MACE-MPA-0 (machine-learned potential) gives CoHfSi (Pnma, No. 62) (+2% isotropic strain within the (010) plane) a cell volume per atom of 14.8 A^3/atom.
DFT-HSE06 predicts that Nb₂SbO₇F (Cmmm, No. 65) (+1.5% isotropic strain within the (001) plane) has a cell volume per atom of 12.2 A^3/atom.
When MgV2O6 (C2/m) is measured, the volume is 11.28 Å³/atom (diffraction). DFT-PBEsol gives MgV2O6 (C2/m) (remark: doubtful: this method may have relaxed the cell to another structure than the given one) a cell volume per atom of 13.2 A^3/atom.
Experiment gives Cr2Ta (P63/mmc) a volume of 14.11 Å³/atom (diffraction). DFT-HSE06 gives C14 Cr₂Ta a cell volume per atom of 13.5 A^3/atom.
rVV10 predicts that MnVSe3 (P21/m) (+0.75% biaxial strain in the (001) plane) has a cell volume per atom of 20.4 A^3/atom.
PET-OMat-S (machine-learned potential) predicts that Fe5Ir4 (I4/mmm) (remark: not the ground state) has a cell volume per atom of 13.0 A^3/atom.
In experiments on AlAgS2 (P3m1), the volume is 18.14 Å³/atom (diffraction). DFT-r2SCAN gives AlAgS₂ (Amm2, No. 38) a cell volume per atom of 21.1 A^3/atom.
As measured, Sn2NaAs2 (R-3m) has a volume of 25.55 Å³/atom (diffraction). DFT-PBEsol predicts that Sn₂NaAs₂ (R3̄m, No. 166) has a cell volume per atom of 25.5 A^3/atom.
DFT-PBEsol predicts that Ta₂Hf₃N₅ (C2/m, No. 12) (+2.4% isotropic strain within the (001) plane) has a cell volume per atom of 11.3 A^3/atom.
DFT-r2SCAN gives TaYSrBaO₆ (I4̄, No. 82) a cell volume per atom of 14.6 A^3/atom.
SevenNet-l3i5 (machine-learned potential) gives Cu₅VNb₄ (P4/mmm, No. 123) a cell volume per atom of 14.6 A^3/atom.
SevenNet-0 (machine-learned potential) gives CsRb2ReO4 (I-4) a cell volume per atom of 23.4 A^3/atom.
PET-MAD-S 1.6 (machine-learned potential) predicts that BiSc₂Se (Pmmn, No. 59) has a cell volume per atom of 23.6 A^3/atom.
rVV10 gives C₂I₄O₂Pt₂ (C2/c, No. 15) a cell volume per atom of 28.3 A^3/atom.
MACE-MPA-0 (machine-learned potential) predicts that W₃VZr₂ (P4/mmm, No. 123) has a cell volume per atom of 17.6 A^3/atom.
DFT-HSE06 predicts that TiIrRhAl (I-4m2) has a cell volume per atom of 14.0 A^3/atom.